Computed values

## SrHg2In2 in I4/mmm
HSE06 results
remark: without LO-TO splitting
highest phonon wavenumber at q = 0 (without LO–TO splitting): 123 1/cm

## TiAu₄ in I4/m
HSE06 results
remark: without LO-TO splitting
highest phonon wavenumber at q = 0 (without LO–TO splitting): 211 1/cm

## ordered Mg₀.₅Zn₀.₅Se in R3m
SevenNet-l3i5 (machine-learned potential) results
remark: without LO-TO splitting
highest phonon wavenumber at q = 0 (without LO–TO splitting): 276 1/cm

## TaNbCuAl₃ in R3m, +2% uniaxial strain along [1-100]
PET-MAD-S 1.6 (machine-learned potential) results
remark: without LO-TO splitting
highest phonon wavenumber at q = 0 (without LO–TO splitting): 528 1/cm

## RbVSe₂ in I-4m2
r2SCAN results
remark: without LO-TO splitting
highest phonon wavenumber at q = 0 (without LO–TO splitting): 295 1/cm

## LaSn₂ in Fd-3m
optB88-vdW results
remark: without LO-TO splitting
highest phonon wavenumber at q = 0 (without LO–TO splitting): 158 1/cm

## strontium peroxide (SrO₂) in Cmcm, -2% uniaxial strain along [100]
GAM results
remark: without LO-TO splitting
highest phonon wavenumber at q = 0 (without LO–TO splitting): 830 1/cm
lab value: unstrained SrO2 (I4/mmm): highest zone-centre phonon 865 cm⁻¹ (powder, Raman)

## Ga₂Al₂As₃Sb in C2, -1% biaxial strain in the (001) plane
PET-OMAD-S+D3(BJ) (machine-learned potential) results
remark: without LO-TO splitting
highest phonon wavenumber at q = 0 (without LO–TO splitting): 365 1/cm